DFT results

We ran PBEsol on Y$_2$CoAuO$_6$ in #148 and found that its volume is 11.7 Å³ per atom.
We ran rev-vdW-DF2 on ZrVSe$_4$ in #10 and found that its volume is 22.2 Å³ per atom.
We ran PBEsol on AgPtCuAl$_5$ in #99 and found that its volume is 15.0 Å³ per atom.
When FeO4 in I-42m is calculated with rev-vdW-DF2, the volume is 13.6 Å³ per atom.
When Ti$_2$CoAl in #139 is calculated with EAM (force field) (remark: doubtful: it relaxed to a cell whose proportions differ from the given one's by over 8%), the volume is 15.7 Å³ per atom.
When elpasolite Cs$_2$KGaF$_6$ is calculated with PBEsol, the volume is 17.9 Å³ per atom.
When NiCo$_6$Ag in #123 (at 6 GPa) is calculated with r²SCAN, the volume is 11.3 Å³ per atom.
We ran PET-MAD-S 1.6 (machine-learned potential) on Pt$_2$NiSi$_3$ in #160 (-3% biaxial strain in the (11-20) plane) and found that its volume is 15.1 Å³ per atom.
When C$_8$H$_{18}$As$_2$O$_4$ in #12 (at 1 GPa) is calculated with PET-MAD-S 1.6+D3(BJ) (machine-learned potential), the volume is 9.7 Å³ per atom.
When La$_4$FeCuCo$_2$Ge$_8$ in #8 is calculated with PBEsol, the volume is 18.9 Å³ per atom.
We ran PBEsol on SrMgAl$_4$ in #191 and found that its volume is 21.9 Å³ per atom.
When Mo$_2$Al$_3$ in #139 is calculated with OFR2, the volume is 15.1 Å³ per atom.
Measurements on KNi2S2 (I4/mmm) find a volume of 18.44 Å³/atom (diffraction). We ran PBEsol on KNi$_2$S$_2$ in #139 and found that its volume is 17.2 Å³ per atom.
In experiments on Bi (R-3m), the volume is 35.38 Å³/atom (diffraction). We ran PET-OMAD-S (machine-learned potential) on bismuth (Bi) in #194 and found that its volume is 30.0 Å³ per atom.
We ran HSE06 on LaInS$_2$ in #166 (+3% biaxial strain in the (0001) plane) and found that its volume is 30.0 Å³ per atom.
We ran WC on ScAl6GaN8 in P3m1 and found that its volume is 11.1 Å³ per atom.
We ran r2SCAN+rVV10 on Ni3Ge in P63/mmc and found that its volume is 10.9 Å³ per atom.
We ran PBEsol on Na3AsS4 in I-43m and found that its volume is 21.4 Å³ per atom.
We ran r²SCAN on Sc$_2$CuC$_2$ in #12 and found that its volume is 13.8 Å³ per atom.
We ran BEEF-vdW on Ba$_4$PtPd in #12 and found that its volume is 47.4 Å³ per atom.
We ran PET-OMAD-S (machine-learned potential) on Cd$_2$SnSSe$_2$ in #164 and found that its volume is 22.7 Å³ per atom.
When Ni2AuZn in P4/mmm (at 7.5 GPa) is calculated with HISS (remark: doubtful: the cell isn't fully relaxed), the volume is 13.2 Å³ per atom.
We ran PBEsol on BaMoPO6 in P-31c, trigonal and found that its volume is 13.5 Å³ per atom.
When rhombohedral Al5 Ga1 In1 P7 in R3m (+2% (0001) biaxial strain) is calculated with PET-OMat-S (machine-learned potential), the volume is 22.3 Å³ per atom.
We ran PBEsol on MnCo$_3$ in #166 (remark: doubtful) and found that its volume is 10.3 Å³ per atom.
We ran EAM (force field) on MoPt$_5$Cu$_4$ in #123 and found that its volume is 13.4 Å³ per atom.
When CsVCl$_6$ in #216 is calculated with MS-B86bl, the volume is 42.8 Å³ per atom.
We ran r²SCAN on Pb$_2$SnS$_2$Te in #139 and found that its volume is 28.5 Å³ per atom.
When PbHgS$_2$ in #123 is calculated with BEEF-vdW, the volume is 25.2 Å³ per atom.
We ran r²SCAN on ordered Ta$_2$V$_3$Ge$_{0.5}$Si$_{0.5}$ in #164 (+1% biaxial strain in the (0001) plane) and found that its volume is 14.9 Å³ per atom.
When ordered BCl$_{1.5}$I$_{1.5}$ in #174 is calculated with HSE06+D3, the volume is 39.3 Å³ per atom.
We ran HSE06 on Zn4PbGeO8 in C2/m and found that its volume is 11.4 Å³ per atom.